DFT results

At the DFT (PBE) level, CuPO3 in #146 shows a volume of 38 Å³ per atom.

At the DFT (PBE) level, BaU2Po6 in #71 shows a volume of 38 Å³ per atom.

At the HSE06 hybrid DFT level, BaSr2MgSi2O8 in #164 shows a volume of 13 Å³ per atom.

At the r²SCAN+rVV10 level, CdMnI4 in Cm shows a volume of 42 Å³ per atom.

According to DFT (PBE), RbGd2F7 in #12 has a volume of 18 Å³ per atom.

According to r2SCAN meta-GGA, CuGaBr4 in #112 has a volume of 29 Å³ per atom.

At the r2SCAN meta-GGA level, Ag3AuP6 in #2 shows a volume of 19 Å³ per atom.

At the r²SCAN+rVV10 level, Hf2TaTc in #99 shows a volume of 19 Å³ per atom.

According to r2SCAN meta-GGA, ThCr2B6 in #71 has a volume of 9 Å³ per atom. When ThCr2B6 (Immm) is measured, the volume is 9.67 Å³/atom (diffraction).

At the r2SCAN meta-GGA level, EuBe2N2 in #140 shows a volume of 11 Å³ per atom.

At the r2SCAN meta-GGA level, Ca3MgN in #11 shows a volume of 26 Å³ per atom.

At the r2SCAN meta-GGA level, AgMgScF6 in #74 shows a volume of 16 Å³ per atom.

At the r2SCAN meta-GGA level, Ag4P2O7 in #42 shows a volume of 15 Å³ per atom.

At the HSE06 hybrid DFT level, Cs2MnP2O7 in #8 shows a volume of 20 Å³ per atom.

According to r²SCAN+rVV10, lithium aluminum disulfide (LiAlS2) in #33 has a volume of 20 Å³ per atom.

At the r2SCAN meta-GGA level, RbNi2S2 in #139 shows a volume of 19 Å³ per atom.

According to r2SCAN meta-GGA, ZrBeSi in P-6m2 has a volume of 15 Å³ per atom.

At the r2SCAN meta-GGA level, Y2Bi in #139 (no spin) shows a volume of 29 Å³ per atom.

At the r2SCAN meta-GGA level, LaNi3Be2 in #191 shows a volume of 13 Å³ per atom.

According to DFT (PBE), rubidium orthoborate (Rb3BO3) in #176 has a volume of 25 Å³ per atom.

At the r2SCAN meta-GGA level, Sc4N2S3 in #12 shows a volume of 17 Å³ per atom.

At the r²SCAN+U level, Na2MnF5 in #15 shows a volume of 13 Å³ per atom.

At the r2SCAN meta-GGA level, Sc2OsAl3 in #194 (no spin) shows a volume of 17 Å³ per atom.

According to r2SCAN meta-GGA, Sr4ThRu3O12 in P21/c has a volume of 13 Å³ per atom.

At the r²SCAN+D4 level, W2TeSeS2 in #31 shows a volume of 21 Å³ per atom.

At the HSE06 hybrid DFT level, BeO in P42/mnm shows a volume of 7 Å³ per atom. Measurements on it find a volume of 6.97 Å³/atom (diffraction).

According to r2SCAN meta-GGA, NpH3 in P63/mmc has a volume of 10 Å³ per atom.

According to DFT (PBE), Ca4OCl6 in #160 has a volume of 26 Å³ per atom.

At the DFT (PBE) level, Ni2PdCl6 in P2/c shows a volume of 25 Å³ per atom.

At the r2SCAN meta-GGA level, AgCd2ScTe4 in #160 shows a volume of 32 Å³ per atom.

According to r²SCAN+U, Rb2MnV2O7 in #12 has a volume of 17 Å³ per atom.

At the r²SCAN+rVV10 level, Cs4SnTe2Se in #8 shows a volume of 49 Å³ per atom.